{"compound": "Zn₈Si", "space_group": "I4/mmm, No. 139", "method": "PET-OMAD-S (machine-learned potential)", "remark": "without LO-TO splitting", "maximum zone-center phonon frequency (no LO-TO splitting) [1/cm]": 204}
{"compound": "V₂AuAl", "space_group": "I4/mmm, No. 139", "method": "PET-MAD-S 1.6 (machine-learned potential)", "remark": "without LO-TO splitting", "maximum zone-center phonon frequency (no LO-TO splitting) [1/cm]": 331}
{"compound": "Cd₄ZnSeTe₄", "space_group": "Cm, No. 8", "method": "PET-MAD-S 1.6 (machine-learned potential)", "remark": "without LO-TO splitting", "maximum zone-center phonon frequency (no LO-TO splitting) [1/cm]": 198}
{"compound": "Ni₅PbGe", "space_group": "P4/mmm, No. 123", "method": "DFT (r2SCAN)", "remark": "without LO-TO splitting", "maximum zone-center phonon frequency (no LO-TO splitting) [1/cm]": 297}
{"compound": "Ti₂Cu₂Co₂ZnAl", "space_group": "P4̄m2, No. 115", "method": "DFT-PBEsol", "remark": "without LO-TO splitting", "maximum zone-center phonon frequency (no LO-TO splitting) [1/cm]": 335}
{"compound": "Ni₂Cu₂InSn", "space_group": "P6̄m2, No. 187", "method": "PET-OMat-S (machine-learned potential)", "remark": "without LO-TO splitting", "maximum zone-center phonon frequency (no LO-TO splitting) [1/cm]": 219}
{"compound": "BaIn₂", "space_group": "P6/mmm, No. 191", "method": "DFT-PBEsol", "remark": "without LO-TO splitting", "maximum zone-center phonon frequency (no LO-TO splitting) [1/cm]": 144}
{"compound": "yttrium disulfide", "space_group": "P2₁/c, No. 14", "method": "DFT (r2SCAN)", "remark": "without LO-TO splitting", "maximum zone-center phonon frequency (no LO-TO splitting) [1/cm]": 399}
{"compound": "Sn₂ZnSb₂", "space_group": "P3m1, No. 156", "method": "DFT-PBEsol", "remark": "without LO-TO splitting", "maximum zone-center phonon frequency (no LO-TO splitting) [1/cm]": 130}
{"compound": "C8H2Cl4O4", "space_group": "C2/m", "system": "on the lattice of C8H2Br4O4", "method": "SevenNet-0+D3(BJ) (machine-learned potential)", "remark": "without LO-TO splitting", "maximum zone-center phonon frequency (no LO-TO splitting) [1/cm]": 2306}
{"compound": "Zr₁₂In₂SnBi", "space_group": "Fm3̄, No. 202", "method": "PET-MAD-S 1.6 (machine-learned potential)", "remark": "without LO-TO splitting", "maximum zone-center phonon frequency (no LO-TO splitting) [1/cm]": 198}
{"compound": "CuScOTe", "space_group": "P4/nmm, No. 129", "method": "MACE-MPA-0 (machine-learned potential)", "remark": "without LO-TO splitting", "maximum zone-center phonon frequency (no LO-TO splitting) [1/cm]": 489}
{"compound": "TaCoNi₂", "space_group": "P4/mmm, No. 123", "method": "hybrid DFT (HSE06)", "remark": "without LO-TO splitting", "maximum zone-center phonon frequency (no LO-TO splitting) [1/cm]": 267}
{"compound": "C₂H₈FN₄O₄P", "space_group": "Cc, No. 9", "system": "4.5 GPa", "method": "r2SCAN+D3(BJ)", "remark": "without LO-TO splitting", "maximum zone-center phonon frequency (no LO-TO splitting) [1/cm]": 3666}
{"compound": "PuAl₂", "space_group": "P6/mmm, No. 191", "method": "SevenNet-l3i5 (machine-learned potential)", "remark": "not the ground state; without LO-TO splitting", "maximum zone-center phonon frequency (no LO-TO splitting) [1/cm]": 486}
{"compound": "As₅P", "system": "atomically thin sheet", "method": "DFT (LDA)", "remark": "without LO-TO splitting", "maximum zone-center phonon frequency (no LO-TO splitting) [1/cm]": 365}
{"compound": "Pb₂Ge₃Se₅", "space_group": "R3̄m, No. 166", "method": "PET-MAD-S 1.6 (machine-learned potential)", "remark": "without LO-TO splitting", "maximum zone-center phonon frequency (no LO-TO splitting) [1/cm]": 203}
{"compound": "Rh₃Ni₄", "space_group": "C2/m, No. 12", "method": "PET-OMat-S (machine-learned potential)", "remark": "without LO-TO splitting", "maximum zone-center phonon frequency (no LO-TO splitting) [1/cm]": 246}
{"compound": "Cr₄BC", "space_group": "I422, No. 97", "method": "MACE-MPA-0 (machine-learned potential)", "remark": "without LO-TO splitting", "maximum zone-center phonon frequency (no LO-TO splitting) [1/cm]": 633}
{"compound": "CoIr₂Si₄", "space_group": "C2/m, No. 12", "method": "SevenNet-l3i5 (machine-learned potential)", "remark": "without LO-TO splitting", "maximum zone-center phonon frequency (no LO-TO splitting) [1/cm]": 415}
{"compound": "Ca₂ZrO₂Se₂", "space_group": "I4/mmm, No. 139", "method": "DFT-PBEsol", "remark": "without LO-TO splitting", "maximum zone-center phonon frequency (no LO-TO splitting) [1/cm]": 520}
{"compound": "MgCoAu2B", "space_group": "P4/mmm", "method": "DFT-PBEsol", "remark": "without LO-TO splitting", "maximum zone-center phonon frequency (no LO-TO splitting) [1/cm]": 635}
{"compound": "MoP", "space_group": "P63/mmc", "system": "+2% biaxial strain in the (0001) plane", "method": "DFT (LDA)", "remark": "without LO-TO splitting", "maximum zone-center phonon frequency (no LO-TO splitting) [1/cm]": 459, "experiment": "unstrained MoP (P-6m2): highest zone-centre phonon 409 cm⁻¹ (single crystal, Raman at room temperature)"}
{"compound": "NbSi₃C₄", "space_group": "R3m, No. 160", "method": "SevenNet-l3i5 (machine-learned potential)", "remark": "without LO-TO splitting", "maximum zone-center phonon frequency (no LO-TO splitting) [1/cm]": 806}
{"compound": "BaGa2B2Se7", "space_group": "R32", "method": "DFT-PBEsol", "remark": "without LO-TO splitting", "maximum zone-center phonon frequency (no LO-TO splitting) [1/cm]": 738}
{"compound": "LaAlTa₂O₈", "space_group": "P2, No. 3", "method": "MACE-MPA-0 (machine-learned potential)", "remark": "without LO-TO splitting", "maximum zone-center phonon frequency (no LO-TO splitting) [1/cm]": 810}
{"compound": "Hf2Zr2TiSe10", "space_group": "R3m", "method": "MACE-MPA-0 (machine-learned potential)", "remark": "without LO-TO splitting", "maximum zone-center phonon frequency (no LO-TO splitting) [1/cm]": 225}
{"compound": "Ba₂AlSbO₆", "space_group": "Fm3̄m, No. 225", "system": "in the unit cell of Sr₂AlSbO₆", "method": "DFT-PBEsol", "remark": "without LO-TO splitting", "maximum zone-center phonon frequency (no LO-TO splitting) [1/cm]": 802}
{"compound": "V₃Co", "space_group": "P6₃/mmc, No. 194", "method": "PET-OMat-S (machine-learned potential)", "remark": "without LO-TO splitting", "maximum zone-center phonon frequency (no LO-TO splitting) [1/cm]": 316}
{"compound": "hcp Cd", "space_group": "P63/mmc", "method": "DFT (r2SCAN)", "remark": "without LO-TO splitting", "maximum zone-center phonon frequency (no LO-TO splitting) [1/cm]": 91}
{"compound": "TiPdSi", "space_group": "P6̄2m, No. 189", "method": "DFT-PBEsol", "remark": "without LO-TO splitting", "maximum zone-center phonon frequency (no LO-TO splitting) [1/cm]": 376}
{"compound": "CuBSi4N4", "space_group": "P-43m", "method": "PET-MAD-S 1.6+D3(BJ) (machine-learned potential)", "remark": "without LO-TO splitting", "maximum zone-center phonon frequency (no LO-TO splitting) [1/cm]": 1349}